According to r2SCAN meta-GGA, dicopper tin trisulfide (Cc) has a V/N of 20.0 Å³ per atom. As measured, Cu2SnS3 (Cc) has a volume of 20.11 Å³/atom (diffraction).